At the PBEsol level, CaTiGe2O7 in C2, #5 (-1% (001) biaxial strain) shows a strain energy of 1.556 meV atom⁻¹ and a half-trace of the in-plane stress tensor (compression negative) of -1.760 GPa.
According to HSE03+SOC, Mo2SSeTe2 in R3m, #160 has a computed minimum direct band gap of 1.022 eV.
At the r2SCAN level, HfO2 in Pmn21, #31 (remark: doubtful) shows a conduction-band effective mass of 1.12 m0.
According to r2SCAN, InNbO4 in P2/c, #13 (+1% [010] uniaxial strain) has a computed minimum direct band gap of 3.839 eV.
According to PBEsol, orthorhombic MnCoGe (shear strain of +2.25% between the [100] and [001] directions) has a computed band gap E_g of 0.00 eV.
According to PBEsol, ordered TiGa0.75Al0.25 in Pmm2, #25 (at the lattice parameters of Zr4Ga3Al) has a bulk elastic modulus of 51 GPa.
According to r2SCAN, ordered Si2.5Sn1.5C in Cm, #8 (-1% [010] uniaxial strain) has a computed band gap E_g of 0.00 eV.
At the PET-OMat-S (machine-learned potential) level, SrCd3Ga2 in P6/mmm, #191 (at the lattice parameters of SrAg3Ga2) shows an elastic modulus C44 of 24.83 GPa, a polycrystalline Poisson's ratio ν (Hill average) of 0.361, a polycrystalline longitudinal elastic wave velocity v_l of 3.845 km s⁻¹, a transverse acoustic velocity v_T in polycrystalline form of 1.794 km s⁻¹ and a θ_D from elastic constants of 216.7 K.
According to HSE06+D3(BJ), W2V2S5Te3 in P3m1 (on the lattice of W2Mo2S5Te3) has a mean density of states in a window of roughly ±0.4 eV centred on E_F of 0.090 states/eV per atom, a degree of spin polarisation around E_F of 22.02 % and a largest on-site spin moment of 1.184 μB.
According to PET-OMat-S (machine-learned potential), ScB6As7 in R3 has a bulk elastic modulus of 104 GPa.
At the DD-RSH-CAM level, α-GeSe in Pnma, #62 (+1.5% [010] uniaxial strain) shows a computed band gap E_g of 1.32 eV. In experiments on unstrained GeSe (Pnma), the band gap is 1.2 eV (optical).
According to HSE06+D3, NO2 in P-1, #2 (under an applied pressure of 1.5 GPa) has a computed band gap E_g of 4.11 eV.
According to PET-MAD-S 1.6 (machine-learned potential), RbAg2TlSe2 in Pmma, #51 has a mean atomic volume of 28.2 Å³/atom.
At the MS0 level, Mg2La3In in Cmmm shows a mean density of states in a window of roughly ±0.2 eV centred on E_F of 0.960 states/eV per atom.
At the r2SCAN level, Nb2VSiGe5 in C2, #5 shows an E_f of -0.28 eV/atom.
At the r²SCAN+D3(BJ) level, ordered WSe1.25Te0.75 in Cm, #8 shows a lattice parameter along the a axis of 27.77 Å, a b lattice parameter of 3.385 Å, a length of lattice vector c of 5.846 Å, a crystallographic density D_x of 9.313 g/cm^3, an avg. NN distance r_NN of 2.577 Å and a lattice angle β of the conventional cell of 101.0 °.